Compound, Symmetry, System, experimental value, Method, Remark, Result
BaSnTi2O6, Pmm2, -, -, MACE-MPA-0 (machine-learned potential), doubtful: it relaxed to a cell whose proportions differ from the given one's by over 8%, min. optical phonon freq. at Γ (imag. as negative) 86.87 1/cm
Cd3HgZn2Te6, P3m1, at 3 GPa, -, Stillinger-Weber (force field), -, volume 30.1 Å³/atom
ordered SrHf0.5Ti0.5O3, Amm2, -, -, MACE-MPA-0+D3(BJ) (machine-learned potential), -, incompressibility 147 GPa
GeSi3C3Sn, Cm, +0.5% biaxial strain in the (100) plane, -, PBE+D3(BJ), -, density of states within about 0.2 eV of the Fermi energy 0.098 states/eV per atom
Pb3SnSeTe3, P4/mmm, +1% uniaxial strain along [110], -, GGA-PBEsol, -, average transverse strain -0.045 %
GaCCl, P-3m1, -, -, LDA, -, ΔEf -0.19 eV/atom
AgTlI2, I4/mcm, -1% biaxial strain in the (001) plane, -, GGA-PBEsol, -, E_strained − E_unstrained 0.721 meV atom⁻¹; direction-averaged in-plane stress σip (positive for tension) -0.358 GPa
BaCaHf2O6, P4/mmm, -, -, GGA-PBE, -, volume 14.3 Å³/atom
VAs, P63/mmc, -, -, GGA-PBE, -, density of states within about 0.2 eV of the Fermi energy 0.729 states/eV per atom; intraband plasma frequency ωp (isotropic average) 2.658 eV; intraband plasma frequency ωp (E ∥ ab) 2.583 eV; ωp ∥ c 2.802 eV; directionally averaged resistivity–mean free path product 17.03 10⁻¹⁶ Ω m²; basal-plane ρλ 16.92 10⁻¹⁶ Ω m²
Pd2Pb3, P-3m1, -, -, PET-MAD-S 1.6 (machine-learned potential), -, min. optical phonon freq. at Γ (imag. as negative) 52.22 1/cm
FeCoB, Fmmm, -, -, r²SCAN, -, volume 8.9 Å³/atom
TaVO5, P2/m, -, TaVO5 (Pnma): volume 16.19 Å³/atom (diffraction), PET-OMat-S (machine-learned potential), -, volume 13.3 Å³/atom
Mn6AuGaC2, P4/mmm, "+1% biaxial strain in the (100) plane, other dimensions held", -, PW91, doubtful: it includes the strain energy of another functional's geometry, E_strained − E_unstrained 0.089 meV atom⁻¹
CaRuO3, Pnma, -, -, GGA-PBEsol, -, magnetic moment 0.23 μ_B/atom
tetragonal BaFe2As2, I4/mmm, -1.6% uniaxial strain along [001], "unstrained BaFe2As2 (I4/mmm): a = 3.961, c = 13.02 Å (293 K, diffraction)", GGA-PBEsol, -, unit cell dimension a 3.920 Å; c-axis lattice parameter 12.16 Å; ρ_calc 7.093 g/cm^3; ⟨dNN⟩ 2.497 Å; minimum distance from Ba to its nearest neighbors 3.338 Å; distance from Ba to its farthest first-shell neighbor 4.218 Å
AlSb, R-3m, at 2 GPa, AlSb (F-43m) at ambient pressure: band gap 1.6 eV, PBEsol+D3(BJ), -, theoretical VBM–CBM gap 0.00 eV
Sb3GaSe4Te2, -, sheet, -, GGA-PBE, without LO-TO splitting, highest optical phonon frequency at Γ 249 1/cm
TiCoGe, P-62m, -0.8% biaxial strain in the (0001) plane, -, GGA-PBEsol, -, density of states within about 0.2 eV of the Fermi energy 0.776 states/eV per atom; maximum local spin moment 0.000 μ_B; E_strained − E_unstrained 1.433 meV atom⁻¹; direction-averaged in-plane stress σip (positive for tension) -2.166 GPa
FeMnPdNi, Pmmm, -, -, PW91, -, magnetic moment 1.83 μ_B/atom
HgB2TiO6, R-3, +0.75% biaxial strain in the (0001) plane, -, GGA-PBEsol, -, E_strained − E_unstrained 0.963 meV atom⁻¹; direction-averaged in-plane stress σip (positive for tension) 2.188 GPa
Ag2S, Cmcm, -1.2% biaxial strain in the (100) plane, -, GGA-PBEsol, -, distance from Ag to its farthest first-shell neighbor 2.636 Å; lattice strain perpendicular to the (100) planes 0.913 %
Ta2Mo3Co3, Amm2, -, -, r²SCAN, doubtful: it includes the strain energy of another functional's geometry, ΔEf 0.28 eV/atom
wurtzite ZnO, P63mc, -, band gap 3.44 eV, PBE+D3(BJ), -, theoretical smallest direct gap 0.726 eV
rock-salt TiC, Fm-3m, -, -, LDA, -, density of states within about 0.2 eV of the Fermi energy 0.150 states/eV per atom; mean magnitude of the group velocity on the Fermi surface 5.533 10⁵ m/s
La3Ge2N3O4, Immm, -, -, MACE-MPA-0 (machine-learned potential), -, ΔEf -1.90 eV/atom
La3Ti2N3O4, I-4m2, at 8 GPa, -, LDA, -, volume 12.4 Å³/atom
HfZr2CN2, C2/m, -, -, GGA-PBEsol, -, theoretical VBM–CBM gap 0.00 eV
HfS2, -, sheet, -, GLLB-SC, -, theoretical smallest direct gap 3.239 eV
gamma-CuCl, -, +0.75% biaxial strain in the (110) plane, "unstrained CuCl (γ, F-43m): band gap 3.39 eV", GFN1-xTB (tight binding), -, theoretical VBM–CBM gap 1.75 eV
ilmenite-type ZnSnO3, R-3, -, -, GGA-PBE, without LO-TO splitting, highest optical phonon frequency at Γ 584 1/cm
TiNbRu4Al2, R-3m, -1% biaxial strain in the (0001) plane, -, GGA-PBE, -, density of states within about 0.2 eV of the Fermi energy 0.556 states/eV per atom; E_strained − E_unstrained 3.413 meV atom⁻¹; direction-averaged in-plane stress σip (positive for tension) -3.902 GPa
VSnPtSe6, P3m1, +1.5% uniaxial strain along [11-20], -, rev-vdW-DF2, -, volume 22.6 Å³/atom